monoclinic ordered PdGe₀.₂₅Si₀.₇₅ in No. 6
functional: PBE
calculated density: 7.836 g/cm³
nearest-neighbor distance averaged over all atoms: 2.471 Å
lattice constant a: 5.729 Å
lattice constant b: 3.454 Å
unit-cell parameter c: 6.239 Å
lattice angle β of the conventional cell: 90.03 degrees

TlI, sheet
functional: r²SCAN+rVV10
lowest zone-center optical phonon frequency (negative if imaginary): 19.65 cm^-1

SrAg2Si2 in I4/mmm, +2% biaxial strain in the (001) plane, other dimensions held
functional: PET-OMAD-S (machine-learned potential)
strain energy: 7.556 meV/atom
mean in-plane normal stress in the tension-positive convention: 3.002 GPa

rhombohedral Ga₂Al₃P₄As in No. 160
functional: r2SCAN
hole conductivity effective mass (directional harmonic mean): 0.330 mₑ

wurtzite LiBr in P63mc
functional: PET-OMAD-S (machine-learned potential)
V/N: 24.5 A^3/atom
measured: LiBr (Fm-3m): volume 20.81 Å³/atom (diffraction)

trigonal RuNi₂Si₆ in No. 164
functional: PBE
formation energy per atom: -0.35 eV/atom

rhombohedral GaInO₃ in No. 161
functional: MACE-MPA-0 (machine-learned potential)
V/N: 11.4 A^3/atom
measured: GaInO3 (P63/mmc): volume 11.42 Å³/atom (diffraction)

SrSnO3 in P4/mbm, -1.5% biaxial strain in the (001) plane
functional: PBE
lattice constant a: 5.658 Å
unit-cell parameter c: 4.227 Å
calculated density: 6.242 g/cm³
nearest-neighbor distance averaged over all atoms: 2.178 Å
minimum first-shell distance around Sr: 2.609 Å
largest Sr–ligand distance in the first coordination shell: 2.829 Å
measured: unstrained SrSnO3 (perovskite, Pnma): density 6.434 g/cm³ (from unit-cell volume)

β-silicon nitride, +1.6% biaxial strain in (112̄0), no Poisson relaxation
functional: GFN1-xTB (tight binding)
strain energy: 8.106 meV/atom
mean in-plane normal stress in the tension-positive convention: 6.918 GPa

cubic Cu₂NiSn in No. 225
functional: LDA
density of states N(E) averaged over approximately EF ± 0.2 eV: 0.435 states/eV per atom
⟨vF⟩: 7.336 10⁵ m/s

cubic Pd₂AuIn in No. 225, 2.5 GPa
functional: PBE
density of states N(E) averaged over approximately EF ± 0.2 eV: 0.362 states/eV per atom
⟨vF⟩: 9.364 10⁵ m/s

Sc2TaNbAg4 in Pmm2
functional: PBEsol
lattice constant a: 2.881 Å
lattice constant b: 4.774 Å
unit-cell parameter c: 10.29 Å
calculated density: 9.330 g/cm³
nearest-neighbor distance averaged over all atoms: 2.879 Å

orthorhombic Ni₅AuZn₆ in No. 47, +1% equibiaxial strain in (100)
functional: PBEsol
lattice constant a: 3.335 Å
lattice constant b: 5.409 Å
unit-cell parameter c: 8.117 Å
calculated density: 10.01 g/cm³
nearest-neighbor distance averaged over all atoms: 2.508 Å
minimum first-shell distance around Zn: 2.476 Å

orthorhombic lead zirconium oxide in No. 62
functional: PBE+U
theoretical electronic band gap: 2.66 eV

tetragonal W₂SiC in No. 123, fixed Ta₂SiC cell
functional: PBE
Debye characteristic temperature from elastic data: 309.5 K

rhombohedral ordered Mg₀.₅Zn₀.₅Se in No. 166
functional: LDA
remark: doubtful; without LO-TO splitting
top zone-centre optical mode: 282 cm^-1